Simulation summary

When a (010)-oriented surface of ZrGeO4 in Cmmm, orthorhombic (film thickness 10.0 Å) is calculated with GGA-PBE (remark: doubtful: it includes the strain energy of another functional's geometry), the surface energy is 1.14 J/m2.

We ran revPBE on a gold dopant on a palladium site in PdS2 in Pbca, orthorhombic (x_Au = 25%) and found that its density of states within about 0.4 eV of the Fermi level is 0.382 states/eV per atom.

We ran GGA-PBE on Cu substituting for Mg (4-fold site) in inverse spinel Mg2SnO4 in Imma (1 in 8) and found that its net spin moment of the cell is 0.999 μB and its largest spin moment on one atom is 0.605 μB.

We ran GGA-PBEsol on V2LuEuSe8 in I-4m2, tetragonal and found that its density is 5.436 g/cm³, its mean distance to the nearest neighbour is 2.357 Å, its lattice constant a is 9.326 Å, its lattice constant c is 7.451 Å, its mean distance from Eu to its 8 nearest neighbours is 2.993 Å and its mean distance from Lu to its 8 nearest neighbours is 2.906 Å.

When Pb6TeS2Se3 in Cm is calculated with GGA-PBE, the hole mass (harmonic mean over directions) is 0.390 m_e, the energy of mixing from Pb2SSe and Pb2TeSe in the Cm structure is 5.247 meV/atom, the shear modulus (Hill average) is 15.25 GPa, the Young's modulus (Hill average) is 38.47 GPa, the highest zone-centre vibration of the computed cell is 187.4 cm⁻¹ and the Poisson's ratio (Hill average) is 0.262.

We ran GGA-PBE on InKSe2 in I-42d, tetragonal and found that its volume is 34.5 Å³/atom. Measurements on InKSe2 (C2/c) find a volume of 31.17 Å³/atom (diffraction).

When the (100) surface of ZrGe in Pnma (3.5 Å film) is calculated with GGA-PBEsol, the density of states within about 0.2 eV of the Fermi level is 0.890 states/eV per atom.

We ran GGA-PBE on a fluorine dopant on an oxygen site (site 3 of 3) in ordered Mg0.8Zn0.2O in R-3m, rhombohedral (1/20 substitution) (remark: doubtful) and found that its net spin moment of the cell is 0.125 μB and its largest spin moment on one atom is 0.008 μB.

We ran GGA-PBE on a neutral iodine vacancy in TlI in I4/mmm, tetragonal (in-plane strain: +1% biaxial, plane: (001), cell size: 32 atoms, μ_I at the I-rich limit) (remark: doubtful) and found that its defect formation energy is 2.73 eV.

We ran MACE-MPA-0+D3(BJ) (machine-learned potential) on InScYN3 in Imm2, orthorhombic and found that its bulk modulus is 184 GPa.

When the (100) surface of theta-Al2O3 in C2/m (11.6 Å film) is calculated with RPBE, the computed smallest direct gap is 4.436 eV. As measured, bulk Al2O3 (α, R-3c) has a band gap of 8.8 eV (300 K).

We ran GGA-PBEsol on a (001)-oriented surface of B20 SnRh (film thickness 10.2 Å) (remark: doubtful: it includes the strain energy of another functional's geometry) and found that its surface energy is 1.21 J/m2.